BaCdSe2 (Pnma); HSEsol; calculated least direct gap 2.07 eV; density 5.82 g/cm³; energy above competing phases 31 meV/atom
Ag2Al2SeS3 (C2); B3LYP; calculated least direct gap 3.16 eV; calculated band gap with spin-orbit coupling 3.09 eV; density 3.98 g/cm³; energy above competing phases 4 meV/atom
K2Si2S5 (C2/c); HSE06; calculated least direct gap 4.32 eV
Hf2ZrGeO8 (I-42m); HSE06; calculated least direct gap 6.08 eV; calculated band gap with spin-orbit coupling 5.99 eV
Ag2CdSiS4 (Pc); HSE06; calculated least direct gap 2.67 eV; vs expt.: Ag2CdSiS4 (Pmn21): band gap = 2.56 eV (powder, diffuse reflectance)
TeSe (P1); HSE06; calculated least direct gap 0.72 eV; calculated band gap with spin-orbit coupling 0.54 eV; vs expt.: Se0.5Te0.5 (alloy, P3121): optical gap = 0.75 eV (approximate, nominal composition, optical absorption)
Mg2SnGeN4 (Pc); HSE06; calculated least direct gap 3.05 eV
monoclinic double perovskite Sr2CaMoO6; HSE06; calculated least direct gap 3.83 eV; vs expt.: optical gap = 2.7 eV (at room temperature, from the onset of optical absorption)
CuRuO4 (Pnc2); HSE06; calculated least direct gap 1.22 eV; density 6.39 g/cm³; energy above competing phases 191 meV/atom
Ga3SiCN3 (P3m1), spin-unpolarized; HSE06+D3; calculated least direct gap 2.99 eV; density 5.59 g/cm³
M'-LuTaO4; HSE06; calculated least direct gap 6.11 eV; calculated band gap with spin-orbit coupling 5.75 eV
Cs3YF6 (I4/mmm); r²SCAN0; calculated least direct gap 8.52 eV; density 3.97 g/cm³; energy above competing phases 81 meV/atom
K2S3 (Cmc21); HSE06; calculated least direct gap 2.43 eV
TlMoO2(PO4) (Fddd); HSE06; calculated least direct gap 3.91 eV; calculated band gap with spin-orbit coupling 3.82 eV
SrMn2As2 (I4/mmm); HSE06; calculated least direct gap 1.38 eV
Pb3CdSe4 (R-3m); HSE06; calculated least direct gap 0.89 eV; calculated band gap with spin-orbit coupling 0.46 eV